Calculations on InGaAl3P5 [Imm2] with DFT-PBEsol yield a computed VBM–CBM gap of 1.28 eV.

Calculations on ordered Sc$_{0.5}$In$_{0.5}$N [R-3m, rhombohedral] (+1.5% [1-100] uniaxial strain) with HSE06+D3(BJ) yield a computed VBM–CBM gap of 2.96 eV.

With HSE06+D3(BJ), we obtain for CuLiO [I4/mmm, tetragonal] a computed VBM–CBM gap of 2.33 eV.

With HSE06@PBE, we obtain for sodium germanate (Na$_2$GeO$_3$) [Cmc2$_1$, orthorhombic] a computed VBM–CBM gap of 4.83 eV.

Calculations on SnHfS$_2$Se$_2$ [P3m1, trigonal] ((0001) in-plane biaxial strain of -3.6%) with LDA (VWN) yield a computed VBM–CBM gap of 0.00 eV.

With DFT-PBE, we obtain for Ga$_2$CuAgSe$_4$ [I-4, tetragonal] ((001) biaxial strain, ε$_∥$ = +2%, ε$_⊥$ = 0) a computed VBM–CBM gap of 0.00 eV.

With DFT-r2SCAN, we obtain for BiKO$_2$ [R-3m, rhombohedral] (at p = 7.5 GPa) a computed VBM–CBM gap of 1.24 eV.

As measured, ZnSnO3 (R-3) has an optical gap of 3.7 eV (at an unstated temperature, by optical absorption). Calculations on ilmenite-type zinc metastannate [R-3, rhombohedral] with HSE06@PBE yield a computed VBM–CBM gap of 3.24 eV.

Calculations on ordered Ba$_{0.5}$Sr$_{0.5}$P$_2$O$_6$ [P2/m, monoclinic] with DFT-PBEsol yield a computed VBM–CBM gap of 5.21 eV.

Calculations on FeNiB2 [Pmn21] (+2% biaxial strain in the (001) plane) with DFT-PBEsol yield a computed VBM–CBM gap of 0.00 eV.

Calculations on PtReSe2Te2 [Pm] with AM05 yield a computed VBM–CBM gap of 0.00 eV.

With HSE06@PBE, we obtain for ordered Ga$_{0.5}$Al$_{0.5}$N [P3m1, trigonal] ((0001) biaxial strain, ε$_∥$ = +2.4%, ε$_⊥$ = 0) a computed VBM–CBM gap of 3.54 eV.